Simulation summary

1. zinc-blende BP (F-43m): DFT-PBEsol theoretical electronic band gap 1.14 eV [measured: band gap = 2.2 eV (powder, optical spectroscopy)]